How well do first-principles methods describe LiNbO3-type FeScO3 (R3c)?

Néel temperature: calculated: DFT-r2SCAN 630 K; r²SCAN linear response, Monte Carlo 632 K | experiment: 545 K
Lattice constant a: calculated: DFT-PBE 5.222 Å | experiment: 5.197 Å (powder)
Lattice constant c: calculated: DFT-PBE 14.06 Å | experiment: 13.936 Å (powder)